We ran SevenNet-l3i5+D3(BJ) (machine-learned potential) on F6Na2Te [P-31m, #162] and found that its E_form is -2.52 eV/atom.
When BiK2O6Ta [Fm-3m, #225] is calculated with TM (remark: doubtful), the orientationally averaged effective hole mass (harmonic average) is 1.435 m₀.
When Mg2Bi3As [C2] is calculated with PET-OMat-S+D3(BJ) (machine-learned potential) (remark: doubtful: it relaxed to a cell whose proportions differ from the given one's by over 8%; without LO-TO splitting), the highest optical phonon frequency at Γ is 261 cm^-1.
When HfZr3Pd8 [Immm] is calculated with DFT (r2SCAN), the E_form is -0.80 eV/atom.
We ran TASK on Cs2O8S2Sn [R-3m, #166] and found that its average electron effective mass is 1.34 m₀.
When AsGaIn5P5 [P3m1, #156] is calculated with DFT (r2SCAN), the orientationally averaged effective hole mass (harmonic average) is 0.179 m₀.
Experiment gives unstrained Si3N4 (P63/m) a volume of 10.39 Å³/atom (200 K, diffraction). When γ-Si3N4 [Fd-3m] (+3% biaxial strain in the (111) plane) is calculated with hybrid DFT (HSE06), the cell volume per atom is 8.6 Å^3/atom.
We ran DFT-PBEsol on AgAs3Sn2 [Cc, #9] and found that its theoretical band-gap energy is 0.00 eV.
When Ga4InRhY [P4/mmm, #123] is calculated with DFT-PBEsol, the lowest optical-branch frequency at the BZ center (negative for an imaginary mode) is 85.87 cm^-1, the ρ_ab (phonon-limited, 300 K) is 12.68 micro-ohm cm, the c-axis ρ_e-ph at 300 K is 18.77 micro-ohm cm, the electron-phonon coupling constant λ is 0.288 and the electron mean free path at 300 K is 12.21 nm.
We ran r2SCAN+SOC on LaSbSeY [P2/m, #10] and found that its electronic DOS in a window of about ±0.4 eV centered on the Fermi energy is 0.420 states/eV per atom and its energy of mixing ΔE_mix (reference states: La2SbSe and Y2SbSe, both in space group R-3m) is 36.95 meV per atom.
We ran r2SCAN+D3(BJ) on Cu2In3PdY3 [P-62m, #189] (remark: doubtful) and found that its energy of mixing ΔE_mix (reference states: YCuIn and YPdIn, both in space group P-62m) is 16.17 meV per atom.
When barium monosulfide [R3m, #160] is calculated with DFT (r2SCAN), the lowest optical-branch frequency at the BZ center (negative for an imaginary mode) is 66.27 cm^-1, the lattice thermal conductivity at 300 K, averaged over x, y and z is 3.917 W/mK, the κ_ph(300 K) perpendicular to the c axis is 3.975 W/mK, the c-axis κ_lat at 300 K is 3.799 W/mK and the isotropic average of the lattice thermal conductivity tensor at 300 K in the absence of isotopic disorder is 3.932 W/mK.
When BeCsP [P-6m2, #187] is calculated with DFT (r2SCAN), the E_form is -0.46 eV/atom.
When Hf2N4TiZr [P-6m2, #187] is calculated with hybrid DFT (HSE06), the E_form is -1.72 eV/atom.
As measured, unstrained MoTe2 (P63/mmc) has a highest zone-centre phonon of 290 cm⁻¹ (micro-Raman). When 2H-molybdenum(IV) telluride [P6_3/mmc, #194] (uniaxial strain ε = -1% along [0001]) is calculated with r2SCAN+rVV10 (remark: without LO-TO splitting), the highest optical phonon frequency at Γ is 294 cm^-1.
We ran DFT (r2SCAN) on Hf3Sb2 [R-3m, #166] and found that its E_form is -0.39 eV/atom.
When NiRh2V [P4/mmm, #123] (fixed TiRh2Ni cell) is calculated with r2SCAN+rVV10 (remark: doubtful), the electronic DOS in a window of about ±0.2 eV centered on the Fermi energy is 0.567 states/eV per atom, the mean Fermi speed is 3.588 10⁵ m/s, the spin polarization near E_F is -47.30 % and the largest single-site spin moment (m_max) is 0.655 μ_B.
We ran r2SCAN+SOC on Ga2Ir [Immm, #71] (fixed IrAl2 cell) and found that its electronic DOS in a window of about ±0.2 eV centered on the Fermi energy is 0.179 states/eV per atom and its mean Fermi speed is 8.178 10⁵ m/s.
We ran DFT-PBEsol on Al3As5B2 [R3m, #160] (-1.2% biaxial strain parallel to (10-10)) and found that its lowest optical-branch frequency at the BZ center (negative for an imaginary mode) is 45.51 cm^-1.
When MgTa2O5 [Cmcm] is calculated with CHGNet 0.3.0 (machine-learned potential) (remark: doubtful: it relaxed to a cell whose proportions differ from the given one's by over 8%), the cell volume per atom is 14.0 Å^3/atom.
We ran DFT (r2SCAN) on beryllium telluride [P4_2/mnm, #136] and found that its cell volume per atom is 23.8 Å^3/atom.
We ran DFT-PBEsol on CaSi2Zn [R-3m, #166] (remark: without LO-TO splitting) and found that its highest optical phonon frequency at Γ is 276 cm^-1.
We ran BLYP on BPd2 [Pnnm, #58] and found that its electronic DOS in a window of about ±0.4 eV centered on the Fermi energy is 0.294 states/eV per atom.
We ran MACE-MPA-0 (machine-learned potential) on AuMgY2 [P4/mmm, #123] (remark: without LO-TO splitting) and found that its highest optical phonon frequency at Γ is 204 cm^-1.
When InSeI [C2/m] is calculated with DFT (LDA) (remark: doubtful: it relaxed to a cell whose proportions differ from the given one's by over 8%), the average electron effective mass is 0.14 m₀.
Measurements on Tl2O (R-3m) find a volume of 22.51 Å³/atom (diffraction). We ran rev-vdW-DF2 on dithallium oxide [P-3m1, #164] and found that its cell volume per atom is 23.6 Å^3/atom.
When AlCoNbNi [F-43m, #216] (at a pressure of 4.5 GPa) is calculated with hybrid DFT (HSE06) (remark: doubtful), the cell volume per atom is 13.1 Å^3/atom.
When AuCa2N [R3m, #160] is calculated with DFT (r2SCAN), the orientationally averaged effective hole mass (harmonic average) is 3.195 m₀.
When Al2InP2Sb [Imm2, #44] is calculated with DFT-PBEsol, the cell volume per atom is 24.5 Å^3/atom.
When HfW2O8 [P-3m1] (-0.8% biaxial strain in the (0001) plane) is calculated with HSE06+D3, the theoretical smallest direct gap is 5.313 eV, the strain energy is 0.849 meV per atom and the mean in-plane normal stress in the tension-positive convention is -1.101 GPa.
We ran r2SCAN+rVV10 on AlNbO6Pb2 [Pmm2, #25] and found that its orientationally averaged effective hole mass (harmonic average) is 0.500 m₀.
We ran DFT (r2SCAN) on LaZrCo2Ge2 [P-3m1] and found that its electronic DOS in a window of about ±0.2 eV centered on the Fermi energy is 0.581 states/eV per atom.